First-principles data

We ran HSE06 on MgSnP2 (I-42d) and found that its calculated lowest direct bandgap is 2.10 eV and its calculated band gap with SOC is 2.09 eV. We ran HSE06 on alpha-BaZn2As2 and found that its calculated lowest direct bandgap is 0.72 eV and its calculated band gap with SOC is 0.65 eV. As measured, BaZn2As2 (tetragonal ThCr2Si2-type (beta), I4/mmm) has a band gap of 0.23 eV (ceramic, four-probe dc conductivity). When Sr2(CN2)F2 (P-3m1, no. 164) is calculated with HSE06, the calculated lowest direct bandgap is 5.05 eV. We ran HSE06 on Ca4HgO5 (C2/m, no. 12) and found that its calculated lowest direct bandgap is 3.29 eV. We ran HSE06 on SrGaAsO (P63mc) and found that its calculated lowest direct bandgap is 2.15 eV. We ran HSE06 on Ba3Sr4O7 (Immm, no. 71) and found that its calculated lowest direct bandgap is 3.86 eV, its mass per unit volume is 5.49 g cm⁻³ and its formation energy ΔEcp relative to the most competing phases is 34 meV per atom. When RaSbO2Br (Cmcm, no. 63) is calculated with HSE06, the calculated lowest direct bandgap is 3.68 eV. We ran HSE06 on dolomite-type SrSn(BO3)2 and found that its calculated lowest direct bandgap is 6.29 eV and its calculated band gap with SOC is 5.77 eV. When AgCd2GaTe4 (I-42m) is calculated with HSE06, the calculated lowest direct bandgap is 1.41 eV. We ran r2SCAN+U on SnV2O6 (C2/m, no. 12) and found that its calculated lowest direct bandgap is 0.84 eV. When cubic perovskite YAlO3 (Pm-3m) is calculated with HSE06, the calculated lowest direct bandgap is 5.08 eV, the mass per unit volume is 5.48 g cm⁻³ and the formation energy ΔEcp relative to the most competing phases is 139 meV per atom. Measurements on YAlO3 (orthorhombic perovskite, Pnma) find a density of 5.35 g/cm³. We ran r2SCAN on InAl2P3 (Imm2, no. 44) and found that its calculated lowest direct bandgap is 1.97 eV. When Ag2HgSiSe2S2 (C2, no. 5) is calculated with HSE06, the calculated lowest direct bandgap is 1.42 eV and the calculated band gap with SOC is 1.24 eV. We ran HSE06 on Cs3FeO3 (P21/c, no. 14) and found that its calculated lowest direct bandgap is 3.51 eV. When huntite CaMg3(CO3)4 is calculated with HSE06, the calculated lowest direct bandgap is 7.07 eV. We ran HSE06 on CsAsTeO6 (Imma) and found that its calculated lowest direct bandgap is 2.26 eV. We ran HSE06 on BaAl2H8 (P4/mnc) and found that its calculated lowest direct bandgap is 3.37 eV. We ran HSE06 on BaPtI6 (C2/c, no. 15) and found that its calculated lowest direct bandgap is 1.67 eV and its calculated band gap with SOC is 1.26 eV. When Cu2HgGeSe2S2 (C2) is calculated with HSE06, the calculated lowest direct bandgap is 0.79 eV and the calculated band gap with SOC is 0.77 eV. We ran HSE06 on orthorhombic SnWO4 and found that its calculated lowest direct bandgap is 2.15 eV and its calculated band gap with SOC is 2.05 eV. Experimentally, SnWO4 (Pnna) has a band gap of 1.7 eV (α, approximate). Experimentally, SnWO4 (β, P213) has an optical gap of 2.91 eV (powder, microcubes). We ran r2SCAN+U on NiV2O6 (P-1) and found that its calculated lowest direct bandgap is 2.25 eV. When K2Al2As2O7 (P-3m1) is calculated with HSE06, the calculated lowest direct bandgap is 5.73 eV. When Mn5O8 (C2/m) is calculated with r2SCAN+U+rVV10, the calculated lowest direct bandgap is 1.49 eV. We ran HSE06 on SiAs4S8 (F-43m) and found that its calculated lowest direct bandgap is 2.37 eV. When NaYCl4 (P-1, no. 2) is calculated with HSE06, the calculated lowest direct bandgap is 5.88 eV and the calculated band gap with SOC is 5.81 eV. We ran HSE06 on γ-BaAlF5 (P21, no. 4) and found that its calculated lowest direct bandgap is 9.94 eV. When PdZrF6 (Fm-3m, no. 225) is calculated with HSE06, the calculated lowest direct bandgap is 4.53 eV, the mass per unit volume is 3.55 g cm⁻³ and the formation energy ΔEcp relative to the most competing phases is -18 meV per atom. We ran HSE06 on BaSiO3 (P-1, no. 2) and found that its calculated lowest direct bandgap is 5.94 eV. We ran HSE06 on Cu2CdGeTeS3 (Cm, no. 8) and found that its calculated lowest direct bandgap is 1.21 eV. We ran HSE06 on Ba2CuO2Br (R-3m, no. 166) and found that its calculated lowest direct bandgap is 3.82 eV. When Ag2CdSnTe3S (Cm, no. 8) is calculated with HSE06, the calculated lowest direct bandgap is 0.61 eV. We ran HSE06 on AgRhS2 (P21/m, no. 11) and found that its calculated lowest direct bandgap is 1.95 eV and its calculated band gap with SOC is 1.65 eV.